## hexagonal CsTiCl$_3$ (cesium trichlorotitanate(III)) (P6$_3$/mmc)
RPBE results
average DOS within approximately ±0.2 eV of the Fermi level: 0.515 states/eV per atom
spin polarisation near the Fermi level: 87.10 %

## cubic sodium tetrathioantimonate, 0.5 GPa
PBEsol+D3(BJ) results
harmonic average of the effective mass of holes over crystal directions: 0.913 m0

## L10 AgAu (P4/mmm), uniaxially strained by +2% along [100]
optB88-vdW results
mean atomic volume: 18 Å³ per atom

## trigonal In$_4$SeS$_3$ (P$\bar{3}$m1), biaxial ε$_∥$ = +2%, (0001) plane
GLLB-SC results
computed direct band gap: 1.117 eV

## orthorhombic WRuIrCo (Pmmm)
RPBE results
computed band gap E$_g$: 0.0 eV

## orthorhombic TaNbC$_2$ (Imma)
DFT-PBEsol results
mean atomic volume: 11 Å³ per atom

## SnSiO3 (Pm-3m)
DFT-PBE results
remark: without LO-TO splitting
ω$_{max}$(Γ): 552 cm^-1

## orthorhombic CsCu$_2$Cl$_3$ (Cmcm)
DFT-PBEsol results
harmonic average of the effective mass of holes over crystal directions: 3.089 m0

## tetragonal WO$_2$ (tungsten(IV) oxide) (P4$_2$/mnm), using the ZrO$_2$ cell parameters
DFT-PBE results
computed band gap E$_g$: 0.0 eV

## trigonal TaGeC$_2$ (P3m1), P3m1 site ordering, fraction of unlike pairs = 38%
DFT-PBE results
remark: doubtful: it includes the strain energy of another functional's geometry
energy relative to the P63mc ordering: -43.02 meV/atom

## trigonal NiGe$_2$ (nickel digermanide) (P$\bar{3}$m1)
DFT-PBEsol results
heat of formation: -0.1 eV/atom

## wurtzite indium monoantimonide, starting prototype: wurtzite
PET-MAD-S 1.6 (machine-learned potential) results
G$_{VRH}$: 20.38 GPa
E$_{Hill}$: 52.92 GPa
C11: 73.36 GPa
C12: 32.33 GPa
C13: 23.88 GPa
C33: 86.33 GPa
experiment: InSb (F-43m): shear modulus 22.1 GPa (isotropic average of measured elastic constants); InSb (zincblende, F-43m): Young's modulus 61.9 GPa (isotropic polycrystal average)

## Ca2ZrTiO6 (P4/mmm)
DFT-PBE results
computed band gap E$_g$: 1.6 eV

## rock-salt TiN (Fm-3m), +1% biaxial strain in the (110) plane
MEAM (force field) results
mean atomic volume: 10 Å³ per atom
experiment: unstrained TiN (Fm-3m): volume 9.51 Å³/atom (diffraction)

## CaH2O2, sheet
rSCAN results
computed band gap E$_g$: 4.5 eV

## L10 PtPd, biaxial ε$_∥$ = -1%, (001) plane
EAM (force field) results
lowest zone-center optical phonon frequency (negative if imaginary): 121.7 cm^-1